Computed values

## SrIn3 (I4/mcm), compare: mixture
RPBE results
V_RPBE: 30.68 A^3/atom
RPBE enthalpy of formation ΔHf at 0 K: -0.287 eV per atom

## IrTe (P63/mmc), compare: mixture
RPBE results
V_RPBE: 21.06 A^3/atom
RPBE enthalpy of formation ΔHf at 0 K: 0.133 eV per atom
experimental value: volume = 18.09 Å³/atom (diffraction)

## NiSi4 (P-3m1), compare: mixture
RPBE results
V_RPBE: 17.79 A^3/atom
RPBE enthalpy of formation ΔHf at 0 K: -0.083 eV per atom

## InZrS2 (R3m), compare: mixture
RPBE results
V_RPBE: 25.24 A^3/atom
RPBE enthalpy of formation ΔHf at 0 K: -1.089 eV per atom

## titanium monosulfide (TiS) (P6_3/mmc), compare: structure
RPBE results
V_RPBE: 15.23 A^3/atom
RPBE enthalpy of formation ΔHf at 0 K: -1.308 eV per atom
experimental value: volume = 15.18 Å³/atom (diffraction), formation enthalpy = -63.4 kcal/mol (298 K)

## BaGe3 (P6_3/mmc), compare: mixture
RPBE results
V_RPBE: 27.31 A^3/atom
RPBE enthalpy of formation ΔHf at 0 K: -0.353 eV per atom

## magnesium metaphosphate (MgP2O6) (C2), compare: structure
RPBE results
V_RPBE: 14.96 A^3/atom
RPBE enthalpy of formation ΔHf at 0 K: -2.214 eV per atom

## Co2CrO6 (C2/m), compare: mixture
RPBE results
V_RPBE: 9.83 A^3/atom
RPBE enthalpy of formation ΔHf at 0 K: -1.090 eV per atom
maximum local magnetic moment (RPBE): 1.49 μ_B